DFT results

HSE06 predicts that the $\mathrm{Sn_{Al}}$ defect (site 2 of 3) in GaAl$_{3}$O$_{6}$ in R3 (Sn doping level: 16.7%) has a theoretical maximum gap around the Fermi energy of 2.758 eV, a theoretical gap between the highest occupied and lowest unoccupied levels of 0.225 eV and a largest on-site spin moment of 0.393 μB. Experimentally, GaAl3O6 (alloy, R-3c) has a band gap of 7.88 eV (film, XPS energy-loss onset). PBEsol gives the (11$\bar{2}$0) surface of InAlPAs in R3m (film 6.1 angstroms in thickness) an E$_{vac}$ − E$_{VBM}$ of 5.33 eV. MACE-MPA-0 (machine-learned potential) predicts that P substituting for C (next to 4 Si) in NbSiC2 in P3m1 (1 in 16) has a substitution energy of 0.58 eV. PBEsol gives the $\mathrm{Ga_{Si}}$ defect (site 2 of 5) in Si$_{5}$C$_{3}$Ge$_{2}$ in Cm (1/15 substitution) a lattice parameter a of 5.709 Å, a lattice parameter b of 3.296 Å, a unit-cell edge length c of 14.81 Å, a mean dopant-site bond length (CN = 3) of 2.086 Å and a relative variation of the volume per atom of 1.518 %.